Calculated properties

[vdW-DF3-opt2] orthorhombic KAgCu2Br4 (I222): hole effective mass (harmonic mean over directions) = 1.077 m_0
[N12] cubic BaSiF6 (Fm-3m): Voigt–Reuss–Hill shear modulus = 17.84 GPa, Hill-averaged Young's modulus = 47.74 GPa, C11 = 122.3 GPa, C12 = 12.39 GPa, C44 = 6.38 GPa
[r²SCAN+D3(BJ)] rhombohedral NbS2 (R-3m), at 1 GPa: density of electronic states g(E) within roughly 0.2 eV on either side of the Fermi level = 0.602 states/eV per atom, avg. Fermi velocity v_F = 4.476 10⁵ m/s
[PET-OMat-S (machine-learned potential)] LaSc2InN (P4/mmm): Γ-point frequency of the computational cell's topmost phonon branch = 419.9 cm⁻¹
[GGA-PBEsol] cubic RuCuP (F-43m): C44 = 68.90 GPa, ν_H = 0.355, longitudinal acoustic velocity (polycrystalline average) = 6.107 km s⁻¹, polycrystalline transverse sound velocity = 2.892 km s⁻¹, elastic Debye temperature θ_D = 409.9 K
[r²SCAN] tetragonal Rh2AgCu3 (P4/mmm), on the lattice of Rh2AgZn3: net spin moment = 0.3 μB per atom
[LDA] tetragonal Ti4Cr (I4/m), on the lattice of V4Cr: density of electronic states g(E) within roughly 0.2 eV on either side of the Fermi level = 1.197 states/eV per atom
[r²SCAN+SOC] orthorhombic Ca2PtZn (Amm2): mean atomic volume = 24 Å^3/atom
[GGA-PBEsol] tetragonal AgIn2BiS2 (I-4m2): K_0 = 50 GPa
[GW (G0W0 from HSE06)] TaIrSi (F-43m), -2.25% biaxial strain in the (001) plane, other dimensions held: computed direct band gap = 1.983 eV
[r²SCAN] rhombohedral Zr3Te2Se (R32): mean atomic volume = 23 Å^3/atom
[r²SCAN] cubic TaMn4Ru (F-43m), -1% biaxial strain in the (111) plane: lowest q = 0 optical phonon frequency ν_opt (minus sign if imaginary) = 109.9 cm⁻¹
[r²SCAN] cubic Mo6RhAl (Pm-3): mean atomic volume = 15 Å^3/atom
[HSE] cubic NiCuTe (F-43m), at 5 GPa: lowest q = 0 optical phonon frequency ν_opt (minus sign if imaginary) = 130.4 cm⁻¹
[BLYP] ScGaAl2N4 (Pmm2): one-third of the trace of the high-frequency dielectric tensor = 5.400, direction-averaged n(0) = 2.324
[BEEF-vdW] orthorhombic Pt3Pd3Ag3InGa2 (Cmm2): ΔH_f = -0.3 eV per atom
[r²SCAN] tetragonal CuAuCdSnTe4 (I-4): lowest q = 0 optical phonon frequency ν_opt (minus sign if imaginary) = 25.51 cm⁻¹
[MACE-MPA-0 (machine-learned potential)] monoclinic Na2In3Br5 (C2/m) (remark: without LO-TO splitting): highest optical phonon frequency at Γ = 147 cm⁻¹
[GGA-PBEsol] hexagonal Hf4ZnSnO2 (P-6m2) (remark: without LO-TO splitting): highest optical phonon frequency at Γ = 415 cm⁻¹
[HSE] tetragonal LaZrCo2 (P4/mmm): lowest q = 0 optical phonon frequency ν_opt (minus sign if imaginary) = 66.41 cm⁻¹
[r²SCAN] alpha-BeO, +2.4% uniaxial strain along [1-100]: computed direct band gap = 8.311 eV; vs experimental value: unstrained BeO (wurtzite, P63mc): band gap = 10.6 eV
[r²SCAN] Zn4SSe3 (Cm), -1% biaxial strain in the (001) plane: lowest q = 0 optical phonon frequency ν_opt (minus sign if imaginary) = 56.22 cm⁻¹, one-third of the trace of the high-frequency dielectric tensor = 6.156, direction-averaged n(0) = 2.481
[HSE12s] orthorhombic MgScInZn (Pmmm): computed band gap = 0.0 eV
[r²SCAN-L] rhombohedral CuSnAsSe (R3m): density of electronic states g(E) within roughly 0.2 eV on either side of the Fermi level = 0.089 states/eV per atom
[LDA] trigonal ordered MgS0.5Te0.5 (P3m1), -2% uniaxial strain along [0001]: computed band gap = 1.5 eV
[HSE03+SOC] tetragonal BaWO4, at 1.5 GPa: computed direct band gap = 6.075 eV
[N12-SX] hexagonal HgPbSSe (P63mc): computed band gap = 1.2 eV
[GGA-PBEsol] monoclinic InAl2NSb2 (Cm): ΔH_f = -0.2 eV per atom
[PET-MAD-S 1.6+D3(BJ) (machine-learned potential)] H5NF2 (Imm2): lowest q = 0 optical phonon frequency ν_opt (minus sign if imaginary) = 97.94 cm⁻¹
[GGA-PBEsol] TaZnAl2 (I4/mmm): ΔH_f = -0.2 eV per atom
[r²SCAN] monoclinic Al6TeSe5 (C2/m): crystal density = 4.502 g/cc, avg. NN distance r_NN = 2.672 angstrom, a = 6.777 angstrom, unit-cell edge length b = 11.74 angstrom, lattice constant c = 6.744 angstrom, β (conventional cell) = 109.9 deg
[r²SCAN+SOC] orthorhombic Hf2WN (Immm): mean atomic volume = 16 Å^3/atom